DFT results

- stannite Cu2CdSnS4 (space group I-42m), under an applied pressure of 3 GPa: revPBE0 theoretical band-gap energy 1.99 eV; vs measured: Cu2CdSnS4 (I-42m) at ambient pressure: band gap = 1.45 eV
- monoclinic TaP2 (space group C2/m): DFT-LDA theoretical band-gap energy 0.00 eV
- monoclinic Ag2Al2SSe3 (space group C2): WC theoretical band-gap energy 1.27 eV
- Au3PS4 (space group I-42m): HSE06 hybrid DFT (remark: doubtful) theoretical band-gap energy 0.72 eV
- trigonal Cs2LiInCl6 (space group P-3m1), under uniaxial strain of -0.75% in the [1-100] direction: HSE06 hybrid DFT theoretical band-gap energy 5.10 eV
- BiAlTe3 (space group P21/m): HSE06 hybrid DFT theoretical band-gap energy 0.58 eV
- cubic Si (space group Ia-3), (001)-plane biaxial strain: -2%: SCC-DFTB (tight binding) theoretical band-gap energy 0.00 eV; vs measured: unstrained Si (Ia-3): band gap = 0.03 eV (far-infrared transmission)
- SrAg2GeS3Se (space group P1): DFT (PBEsol) theoretical band-gap energy 0.17 eV